DFT results

spinel CuS4Ti2, +2% (001) biaxial strain by r²SCAN → mean atomic volume 18.1 A^3/atom [observed: unstrained CuS4Ti2 (Fd-3m): volume = 17.89 Å³/atom (293 K, diffraction)]
YSc2In3N6 (C2/m), +0.5% biaxial strain in the (010) plane by PET-MAD-S 1.6 (machine-learned potential) → mean atomic volume 12.6 A^3/atom